Calculated properties

Formula; Space group; Case; Functional; Average volume per atom [Å^3/atom]; expt.
Z-phase CrTaN; -; +1% isotropic strain within the (100) plane; r2SCAN-L; 11.3; -
Zn2Hg2CdSe5; I-4m2; +1% isotropic strain within the (001) plane; PET-OMat-S (machine-learned potential); 27.8; -
Rh2MgSi; Fm-3m; -; r2SCAN+SOC; 13.2; -
NaAg2BiBr3Cl3; P1; -; PET-MAD-S 1.6 (machine-learned potential); 28.3; -
GaIn5NP4As; R3; -; PBEsol; 22.9; -
γ''-NbNi3; I4/mmm; +1% uniaxial strain along [110]; HISS; 11.8; unstrained NbNi3 (I4/mmm): volume = 12.14 Å³/atom (diffraction)
ordered AlAs0.25P0.75; Amm2; -; GFN1-xTB (tight binding); 21.4; -
InSe; I4/mcm; -; N12; 27.3; -